Computed values

Crystal  Symmetry  Case  measured  Functional  Remark  Result
V3Al  P4/mmm, No. 123  -  V3Al (phase not stated): band gap 0 eV (a metal, no gap)  vdW-DF-cx  -  computed VBM–CBM gap 0.00 eV
NaPbRhH6  F-43m, No. 216  -  -  r²SCAN  -  formation energy -0.16 eV/atom
FeRuPt4Ni4  P4mm, No. 99  -  -  HSE12s  -  net magnetization 1.21 Bohr magnetons per atom
Rh3Ni5  I-4m2, No. 119  -  -  r²SCAN  -  computed VBM–CBM gap 0.00 eV
RhPdIn2  Pm-3m, No. 221  -  -  MACE-MPA-0 (machine-learned potential)  -  formation energy -0.46 eV/atom
SnSi2  P6/mmm, No. 191  -  -  optB86b-vdW  -  formation energy 0.41 eV/atom
α-titanium  P6_3/mmc, No. 194  -  volume 17.64 Å³/atom (diffraction)  PET-OMat-S (machine-learned potential)  -  mean atomic volume 17.3 Å³ per atom
Mg3ZnSe2Te2  R3m, No. 160  -  -  PET-OMat-S (machine-learned potential)  -  polycrystalline shear modulus in the Voigt-Reuss-Hill approximation 15.54 GPa; VRH Young's modulus 41.32 GPa; elastic constant C11 65.70 GPa; elastic constant C12 30.39 GPa; elastic constant C13 25.67 GPa; elastic constant C33 69.46 GPa
TiWMoSe6  P3m1  -  -  r2SCAN+rVV10  -  polycrystalline shear modulus in the Voigt-Reuss-Hill approximation 29.72 GPa; VRH Young's modulus 73.60 GPa; elastic constant C11 170.3 GPa; elastic constant C12 48.49 GPa; elastic constant C13 12.43 GPa; elastic constant C33 41.77 GPa
MgB2GeN4  I-42m, No. 121  -  -  DD-r2SCANH  -  computed direct gap E_g,dir 5.115 eV
Ag4InSn2Sb  Pmm2  -  -  r2SCAN+rVV10  -  formation energy 0.10 eV/atom
Sn4CSi3  Amm2, No. 38  (001) biaxial strain, ε = -1%  -  GGA-PBEsol  -  computed VBM–CBM gap 0.00 eV
SnPbGe4Si10  Amm2, No. 38  (010) biaxial strain, ε = +1.5%  -  PET-OMAD-S (machine-learned potential)  -  strain energy per atom 4.344 meV/atom; average in-plane normal stress (+ tensile, − compressive) 2.101 GPa
PtTi4Al5  P4/m  -  -  r²SCAN  -  computed VBM–CBM gap 0.00 eV
MnGaNO  Pca2_1, No. 29  -  -  HSE  not the ground state; doubtful  n(589 nm) 2.219
Au3NiSn3  R-3, No. 148  -  -  GGA-PBEsol  -  formation energy -0.07 eV/atom
Co2Ni2GeSi  P4mm, No. 99  -  -  PBEsol+DMFT  -  largest long-lived d-shell local moment in the paramagnetic state 0.416 μ_B; maximum equal-time d-shell moment 1.412 μ_B; mass enhancement factor 1.576
C22H18N2O2S4  P2_1/c, No. 14  -  volume 11.51 Å³/atom (298 K, diffraction)  rVV10  -  mean atomic volume 10.8 Å³ per atom
trinickel aluminide (Ni3Al)  Cmmm, No. 65  -  Ni3Al (Pm-3m): bulk modulus 165 GPa (powder, energy-dispersive XRD in diamond anvil cell)  HSE03  -  bulk modulus B 190 GPa
Hf4C2AsSe  P-6m2  -  -  GGA-PBEsol  -  mean atomic volume 15.4 Å³ per atom
MoSe2  P-3m1  -  MoSe2 (P63/mmc): formation enthalpy -234.4 kJ/mol (298 K, fluorine combustion calorimetry)  r²SCAN  doubtful: it includes the strain energy of another functional's geometry  formation energy -0.48 eV/atom
Cu2Bi2TiO4SeS  Cmcm, No. 63  -  -  r²SCAN  doubtful: the gap is so narrow that the bands may be inverted  average electron effective mass 1.94 m₀
Na2Sn3GeTe6  C2/m, No. 12  -  -  SOGGA  doubtful: it includes the strain energy of another functional's geometry  formation energy -0.36 eV/atom
cinnabar cadmium telluride  P3_121, No. 152  -  CdTe (F-43m): refractive index 2.6 (at 10000 nm)  DFT-LDA  -  absorption edge at α = 10 μm⁻¹ 2.081 eV; optical reflectivity at a wavelength of 589 nm 43.67 %; n(589 nm) 4.838; imaginary refractive index (589 nm) 0.520; n(193 nm) 1.068; imaginary refractive index (193 nm) 2.000
Li2SiWO6  R3, No. 146  -  -  GGA-PBEsol  -  polycrystalline shear modulus in the Voigt-Reuss-Hill approximation 48.68 GPa; VRH Young's modulus 126.2 GPa; elastic constant C11 283.4 GPa; elastic constant C12 125.1 GPa; elastic constant C13 22.43 GPa
Ti2Co2Ag  P4/mbm, No. 127  in the unit cell of Hf2Co2Ag  -  vdW-DF3-opt2  -  computed VBM–CBM gap 0.00 eV
Cr2CdC  R3m, No. 160  in the unit cell of Cr2AlC  -  GGA-PBEsol  -  Debye temperature from elastic constants 603.6 K
Pd3AuSn6  R-3m, No. 166  -  -  r²SCAN  -  mean atomic volume 22.2 Å³ per atom
Cs2KZrOF5  I4mm, No. 107  -  -  DFT-LDA  doubtful  direction-averaged hole mass m_h (harmonic mean) 3.550 m₀
Hf7In  Cmmm, No. 65  3 GPa  -  GGA-PBEsol  -  computed VBM–CBM gap 0.00 eV
Y4O3  I4/mmm, No. 139  -  -  MACE-MPA-0 (machine-learned potential)  -  mean atomic volume 16.5 Å³ per atom
Ta2MoSiC4  P3m1, No. 156  -  -  r²SCAN  -  mean atomic volume 12.9 Å³ per atom